CsGdZnTe3 in Cmcm, No. 63 by BEEF-vdW -> volume 39.0 Å³ per atom [experiment: volume 35.98 Å³/atom (153 K, diffraction)]
Ba2BiFeS5 in Pnma, No. 62 by PBE0 -> calculated least direct gap 3.07 eV [experiment: band gap 1.28 eV (orthorhombic Pnma, powder, UV-vis-NIR absorption)]
Ni2Mo3O8 in P63mc, No. 186 by GGA-PBEsol -> calculated band gap 0.00 eV [experiment: band gap 1.7 eV (polar hexagonal A2Mo3O8 (kamiokite type), single crystal, optical transmittance)]
AlB2-type MgB2 in P6/mmm by GGA-PBE -> longitudinal speed of sound 10.8 km/s, transverse speed of sound 6.69 km/s, Debye temperature 1005 K [experiment: Debye temperature 1050 K (fitted between 20 and 50 K, from the heat capacity's T³ term, on a powder)]
stannite Cu2ZnGeSe4 in I-42m, No. 121 by r²SCAN+D3 -> volume 21.4 Å³ per atom [experiment: volume 21.73 Å³/atom (diffraction)]
zircon ErVO4 by DFT-LDA -> isotropic shear modulus 57.7 GPa, isotropic Young's modulus 155 GPa, isotropic Poisson's ratio 0.341, elastic constant C11 296 GPa, elastic constant C12 63.1 GPa, elastic constant C13 99.5 GPa [experiment: C11 256.6 GPa (Brillouin scattering), C12 53 GPa (Brillouin scattering), C13 79 GPa (Brillouin scattering)]
lacunar spinel AlV4S8 in F-43m, No. 216 by PBE+D3 -> volume 16.6 Å³ per atom
GaP by r²SCAN+rVV10 -> elastic constant C33 144 GPa, elastic constant C44 73.5 GPa, elastic constant C66 73.5 GPa [experiment: C44 70.33 GPa (single crystal, 300 K)]
alpha-CaH2 by r2SCAN meta-GGA -> energy of formation -0.67 eV per atom [experiment: formation enthalpy -0.627 eV/atom]
cubic KTaO3 by PBE+D3 -> longitudinal speed of sound 7.24 km/s, transverse speed of sound 4.27 km/s, Debye temperature 597 K [experiment: Debye temperature 594 K (cubic perovskite, from elastic constants)]
CsInTe2 in C2/c, No. 15 by r²SCAN0 -> calculated band gap 3.22 eV [experiment: CsInTe2 (I4/mcm): band gap 2.16 eV]
Rb(H2SeO3)(HSeO3) in P212121, No. 19 by optB86b-vdW -> energy of formation -1.11 eV per atom
NiCO3 in R-3c, No. 167 by vdW-DF-cx -> energy of formation -1.17 eV per atom [experiment: formation enthalpy -162.5 kcal/mol (298 K)]
CrP4 in C2/c by DFT-LDA -> volume 14.2 Å³ per atom
magnetite (Fe3O4) by r²SCAN+D3 (remark: D3 may have made this false) -> spin moment of Fe 3.61 μB [experiment: ordered moment 3.6 μB (single crystal, for Fe, 298 K, B (octahedral) site, possibly 1.2% Ti, room temperature uncertain)]
zinc-blende GaAs in F-43m by HSE06 hybrid DFT -> static permittivity 12.9 [experiment: static permittivity 13 (zincblende)]
spessartine garnet Mn3Al2Si3O12 by HSE06 hybrid DFT -> energy of formation -2.71 eV per atom [experiment: formation enthalpy -5686.9 kJ/mol (spessartine, 298 K)]
EuVO4 in I41/amd, No. 141 by rev-vdW-DF2 -> lattice constant a 7.280 Å, lattice constant c 6.391 Å [experiment: a = 7.237, c = 6.367 Å (zircon)]
Pb5S2I6 in C2/m, No. 12 by revPBE (remark: it relaxed far from the starting structure) -> volume 44.7 Å³ per atom [experiment: volume 35.26 Å³/atom (diffraction)]
Y2C electride by GGA-PBEsol -> lattice constant a 3.565 Å, lattice constant c 18.233 Å [experiment: a = 3.616, c = 17.965 Å]
cubic GeTe by r²SCAN+D3 -> volume 26.2 Å³ per atom [experiment: volume 27.27 Å³/atom (diffraction)]
MgFe2O4 in Imma by GGA-PBE (remark: without LO-TO splitting) -> top optical phonon 604 cm⁻¹
Pb5Ge3O11 in P3, No. 143 by MS2 -> volume 17.1 Å³ per atom [experiment: volume 16.95 Å³/atom (298 K, diffraction)]
niter (KNO3) by revPBE+D3 -> calculated band gap 3.06 eV